Simulation summary

| formula | symmetry | case | functional | remark | result | lab value |
|---|---|---|---|---|---|---|
| Pb$_2$SSe | P4/mmm | - | DFT (PBEsol) | - | formation enthalpy -0.53 eV per atom | - |
| Re$_3$FeSi$_4$ | R3 | - | PET-OMat-S (machine-learned potential) | - | C44 90.83 GPa; Voigt-Reuss-Hill Poisson ratio ν$_{VRH}$ 0.315; isotropic aggregate V$_P$ 5.572 km s⁻¹; polycrystalline transverse sound velocity 2.896 km s⁻¹; Debye temperature from elastic constants 407.4 K | - |
| PbC$_7$ | P$\bar{6}$m2 | - | GFN1-xTB (tight binding) | doubtful: it relaxed to a cell whose proportions differ from the given one's by over 8% | volume per atom 12.4 Å³ per atom | - |
| HgZnTe$_2$ | R3m | +1% biaxial strain in the (0001) plane | DFT (PBEsol) | - | volume per atom 31.6 Å³ per atom | - |
| FeCoPtNi | Pmmm | -0.8% biaxial strain in the (010) plane | DFT (PBEsol) | - | maximum first-shell bond length around cobalt 2.580 Å; out-of-plane strain normal to (010) 0.950 % | - |
| Pb$_7$GeO$_8$ | Cm | - | DFT (LDA) | - | conduction-band effective mass 0.36 m0 | - |
| ScSnSe$_2$I | I$\bar{4}$m2 | - | DFT (PBEsol) | without LO-TO splitting | highest Γ-point phonon frequency 250 cm-1 | - |
| α-LiBi | - | - | PBE+D3 | - | mean Fermi speed 13.88 10⁵ m/s | - |
| HfTa4C5 | Immm | -1% uniaxial strain along [001] | DFT (r2SCAN) | - | lattice constant a 3.189 Å; unit-cell edge length b 4.507 Å; c lattice constant 15.73 Å; density 14.14 g/cm³; avg. NN distance r$_{NN}$ 2.231 Å; d$_{min}$(C–first shell) 2.223 Å | - |
| Ge$_2$As$_2$STe$_4$ | R3m | - | rev-vdW-DF2 | - | lattice constant a 4.031 Å; c lattice constant 51.21 Å; density 5.792 g/cm³; avg. NN distance r$_{NN}$ 2.783 Å; d$_{min}$(As–first shell) 2.825 Å; maximum first-shell bond length around arsenic 3.028 Å | - |
| SiO2 | P6322 | -1.2% biaxial strain in the (0001) plane | DFT (PBEsol) | - | volume per atom 15.5 Å³ per atom | unstrained SiO2 (P3221): volume 12.55 Å³/atom (diffraction) |
| La$_2$ZnSnO$_6$ | P4/mmm | - | DFT (PBEsol) | - | volume per atom 12.9 Å³ per atom | - |
| W2MoO9 | Cmmm | +1.5% uniaxial strain along [010], other dimensions held | DFT (PBE) | doubtful: the gap is so narrow that the bands may be inverted | conduction-band effective mass 0.23 m0 | - |
| Hf$_2$ZrGeSi$_2$N$_8$ | C2 | +2% uniaxial strain along [010] | vdW-DF-cx | doubtful | harmonic mean of the directional hole effective masses 2.162 m0 | - |
| K3TaNb2O9 | Cm | -2% biaxial strain in the (100) plane | DFT (PBEsol) | - | conduction-band effective mass 0.43 m0 | - |
| hafnium nitride (HfN) | Fm$\bar{3}$m | on the lattice of TiN | DFT (PBEsol) | without LO-TO splitting | highest Γ-point phonon frequency 715 cm-1 | - |
| Ruddlesden-Popper Sr$_2$ZrO$_4$ | I4/mmm | -1.5% biaxial strain in the (001) plane | DFT (r2SCAN) | - | out-of-plane strain normal to (001) 0.948 % | - |
| Cs$_2$SnPbCl$_6$ | P4/mmm | +1% biaxial strain in the (001) plane | DFT (PBE) | - | conduction-band effective mass 0.24 m0 | - |
| InCuS | Pma2 | - | rVV10 | - | formation enthalpy -0.19 eV per atom | - |
| B2 ScAl | Pm-3m | - | RPBE | - | volume per atom 19.7 Å³ per atom | - |
| hcp lanthanum | - | +3% biaxial strain in the (0001) plane, other dimensions held | DFT (r2SCAN) | doubtful | mean Fermi speed 4.238 10⁵ m/s | - |
| Mn$_2$ZrTiO$_6$ | R3 | +0.75% biaxial strain in the (0001) plane | revPBE | - | magnetic moment 0.00 μB per atom | - |
| MgHgSe$_2$ | P$\bar{4}$m2 | - | DFT (PBE) | - | density 5.526 g/cm³; avg. NN distance r$_{NN}$ 2.628 Å; lattice constant a 4.360 Å; c lattice constant 6.050 Å; Mg-site bond length averaged over the 4 nearest neighbours 2.601 Å | - |
| CoCu$_2$ | P$\bar{3}$m1 | - | MACE-MPA-0 (machine-learned potential) | - | formation enthalpy 0.10 eV per atom | - |